Computed values

According to GLLB-SC, chalcostibite CuSbS2 (Pnma) (on the r2SCAN+rVV10 structure) has a theoretical least direct gap of 2.00 eV. When it is measured, the smallest direct gap is 1.6 eV (300 K, optical absorption). At the HSE06 level, antifluorite potassium telluride shows a volume of 46 Å³/atom. As measured, it has a volume of 45.15 Å³/atom (diffraction). At the optB86b-vdW level, UN (Fm-3m) shows a magnetic moment of 0.6 μB/atom. According to PBE0, perovskite KNiF3 (Pm-3m) has a spin moment of Ni of 1.75 μB. Experiment gives it an ordered moment of 2.2 μB (cubic, for Ni, 4.2 K). At the vdW-DF-cx level, La3Si2 (P4/mbm) shows a volume of 27 Å³/atom. According to r2SCAN-L, K2CuGa3Se6 (C2/c) has a volume of 26 Å³/atom. Experimentally, it has a volume of 26.18 Å³/atom (293 K, diffraction). According to optB86b-vdW, wurtz-kesterite Li2ZnSnSe4 has a formation energy of -0.8 eV/atom. At the rVV10 level, ZnCo2O4 (zinc cobaltite) (Fd-3m) (remark: without LO-TO splitting) shows a highest zone-center phonon of 671 cm-1. When ZnCo2O4 (spinel, Fd-3m) is measured, the highest zone-centre phonon is 686.31 cm⁻¹ (A1g, Raman-active modes only, cation-disordered electrodeposited film). At the r2SCAN level, spinel LiTi2O4 (Fd-3m) shows a lattice constant a of 8.381 Å. In experiments on LiTi2O4 (Fd-3m), a = 8.403 Å (normal spinel, powder x-ray diffraction). According to r2SCAN+rVV10, SnF4 (tin(IV) fluoride) (I4/mmm) has a theoretical band gap of 4.2 eV. At the PBE level, chalcocyanite (copper sulfate) shows a spin moment of Cu of 0.58 μB. Experimentally, it has an ordered moment of 0.8 μB (CuSO4 type, for Cu, neutron diffraction). At the rev-vdW-DF2 level, Ba2V2Te2O11 (P2_1/m) shows a lattice constant a of 7.486 Å, a lattice constant b of 7.682 Å, a lattice constant c of 9.581 Å and a cell angle β of 93.61 degrees.